{"compound": "CuPt", "space_group": "Pmma", "method": "TM", "remark": "doubtful: it includes the strain energy of another functional's geometry", "ΔE_f [eV per atom]": -0.10}
{"compound": "L12 TiIr3", "space_group": "Pm-3m", "method": "HSE12s", "remark": "without LO-TO splitting", "highest Γ-point phonon frequency [cm-1]": 209}
{"compound": "Rb2MgI2Cl2", "space_group": "I4/mmm, tetragonal", "method": "LDA", "hole effective mass m_h* harmonically averaged over directions [m₀]": 0.997}
{"compound": "ordered Zn0.75Cd0.25At2", "space_group": "P-3m1, trigonal", "method": "HISS+SOC", "theoretical band gap [eV]": 1.46}
{"compound": "Hf2C", "space_group": "P-3m1, trigonal", "method": "optB88-vdW", "DOS within ~0.2 eV of E_F [states/eV per atom]": 0.646, "average v_F [10⁵ m/s]": 3.451}
{"compound": "TiVS2Se2", "space_group": "P-3m1, trigonal", "method": "HSE06+D3(BJ)", "DOS within ~0.2 eV of E_F [states/eV per atom]": 0.106, "spin polarisation in the vicinity of the Fermi level [%]": 2.48, "max. atomic spin moment m_s [Bohr magnetons]": 1.317}
{"compound": "HfTiSnO6", "space_group": "P312", "method": "r2SCAN", "ΔE_f [eV per atom]": -2.89}
{"compound": "HfAgNiCu", "space_group": "Pmmm, orthorhombic", "method": "PET-OMat-S (machine-learned potential)", "bulk modulus K [GPa]": 128}
{"compound": "HfSn3S8", "space_group": "R-3m, rhombohedral", "method": "PET-MAD-S 1.6 (machine-learned potential)", "atomic volume [Å3/atom]": 23.6}
{"compound": "MgZn2CdS3Se", "space_group": "Cm", "method": "vdW-DF-C09", "ΔE_f [eV per atom]": -1.00}
{"compound": "ordered AgGaS0.5Te1.5", "space_group": "C2, monoclinic", "method": "WC", "atomic volume [Å3/atom]": 27.7}
{"compound": "La5Ag", "space_group": "P4/mmm, tetragonal", "system": "biaxially strained by +3% in the (110) plane", "method": "HSE06", "lowest optical-branch frequency at the BZ center (negative for an imaginary mode) [cm-1]": 38.05}
{"compound": "SnTiO3", "space_group": "P21/m, monoclinic", "system": "biaxially strained by +2.4% in the (010) plane", "method": "rVV10", "remark": "without LO-TO splitting", "highest Γ-point phonon frequency [cm-1]": 748, "experimental value": "unstrained SnTiO3 (R-3): highest zone-centre phonon = 706 cm⁻¹ (powder, 300 K, Raman)"}
{"compound": "TaNi", "space_group": "P4/mmm, tetragonal", "method": "PBEsol", "lowest optical-branch frequency at the BZ center (negative for an imaginary mode) [cm-1]": 173.6, "phonon-limited in-plane resistivity ρ_ab at 300 K [uOhm cm]": 15.42, "phonon resistivity ρ_ph parallel to c at T = 300 K [uOhm cm]": 14.83, "total EPC strength λ": 0.606, "mean free path l_e of conduction electrons at 300 K [nm]": 4.308}
{"compound": "Ni2WCu", "space_group": "P4/mmm, tetragonal", "method": "PBEsol", "bulk modulus K [GPa]": 229}
{"compound": "In4NPAs2", "space_group": "P3m1, trigonal", "system": "biaxially strained by +3% in the (10-10) plane", "method": "SevenNet-0 (machine-learned potential)", "E_strain [meV atom⁻¹]": 10.22, "average in-plane stress (tensile positive) [GPa]": 2.175}